Compound & Space group & System & Method & Remark & Result & expt. \\
\hline
carbon (C) & No. 166 & -3% (0001) biaxial strain & LDA & - & volume 8.3 Å³ per atom & unstrained C (Fd-3m): volume = 5.67 Å³/atom (293 K, diffraction) \\
AlB2-type YB2 & P6/mmm & - & PBE & without LO-TO splitting & highest zone-center phonon frequency 597 cm⁻¹ & - \\
α-diplatinum silicide & - & P = 6 GPa & PBEsol & - & resistivity times mean free path, ρλ (in the basal plane) 17.23 10⁻¹⁶ Ω m²; resistivity times mean free path, ρλ (along c) 6.105 10⁻¹⁶ Ω m² & - \\
gamma-TiAl & P4/mmm & +3% biaxial strain in the (001) plane & PBEsol & - & lowest optical phonon at the zone centre (negative if imaginary) 275.9 cm⁻¹; resistivity from phonons at 300 K (in the basal plane) 17.44 μΩ cm; resistivity from phonons at 300 K (along c) 26.86 μΩ cm; electron-phonon coupling constant λ 0.407; electrons' mean free path at 300 K 5.037 nm & unstrained TiAl (phase not stated): resistivity = 48.5 μΩ cm (fused sample) \\
AgCu2Al & P-6m2 & - & PBEsol & - & volume 15.7 Å³ per atom & - \\
NaNCO & No. 160 & +0.5% (0001) biaxial strain & LDA & - & volume 13.1 Å³ per atom & unstrained NaNCO (R3m): volume = 13.93 Å³/atom (diffraction) \\
cubic aluminum antimonide & - & - & GW (G0W0@PBE) & - & calculated smallest direct gap 2.283 eV & smallest direct gap = 2.22 eV (300 K) \\
ZrPtGe & No. 216 & under uniaxial strain of -2% in the [110] direction & PBEsol & - & longitudinal speed of sound in a polycrystal 4.910 km/s; transverse speed of sound in a polycrystal 2.505 km/s; elastic Debye temperature 312.6 K & - \\